{"formula": "BeZn3S4", "sg": "R3m", "case": "+2.4% uniaxial strain along [1-100]", "xc": "GGA-PBEsol", "computed lowest direct bandgap [eV]": 2.435}
{"formula": "ScAlN2", "sg": "R3m", "case": "-1% biaxial strain in the (11-20) plane", "xc": "MVS", "computed lowest direct bandgap [eV]": 3.729}
{"formula": "ScAlO3", "sg": "P21/m", "case": "+3% biaxial strain in the (100) plane", "xc": "TASK", "computed lowest direct bandgap [eV]": 6.220}
{"formula": "Al1 As2 Ga2 P1", "sg": "P3m1", "case": "-0.75% isotropic strain within the (0001) plane", "xc": "evGW0@r²SCAN", "computed lowest direct bandgap [eV]": 2.319}
{"formula": "O6 Pd1 Pt2 Sr1", "sg": "Cmmm", "xc": "GGA-PBEsol", "remark": "doubtful: the gap is so narrow that the bands may be crossed or inverted", "computed lowest direct bandgap [eV]": 0.137}
{"formula": "caesium silver bismuth bromide (Cs₂AgBiBr₆)", "sg": "Fm3̄m", "xc": "MGGAC", "computed lowest direct bandgap [eV]": 3.116, "lab value": "Cs2AgBiBr6 (Fm-3m): smallest direct gap 2.5 eV (film, optical absorption)"}
{"formula": "chalcopyrite lithium indium ditelluride", "xc": "LDA", "computed lowest direct bandgap [eV]": 1.312, "lab value": "band gap 1.46 eV (chalcopyrite)"}
{"formula": "Ag1 Cu1 In2 Te4", "sg": "I4̄2m", "case": "(001) biaxial strain, ε_∥ = +2%, ε_⊥ = 0", "xc": "r²SCAN", "remark": "doubtful: the gap is so narrow that the bands may be crossed or inverted", "computed lowest direct bandgap [eV]": 0.097}